[r²SCAN] hexagonal ordered AlSe0.5S0.5 (P-6m2, hexagonal) (remark: doubtful: it includes the strain energy of another functional's geometry): E_form = -0.92 eV/atom
[GGA-PBE] monoclinic AgHgAsS3 (Cc, monoclinic): lattice parameter a = 6.783 angstrom, lattice parameter b = 11.50 angstrom, c = 7.911 angstrom, crystal density = 5.616 g cm⁻³, average nearest-neighbour interatomic distance = 2.370 angstrom, cell angle beta (conventional cell) = 113.2 deg [experimental value: a = 6.643, c = 7.732 Å (X-ray diffraction, on the paper's own axes), density = 6.11 g/cm³ (laffittite)]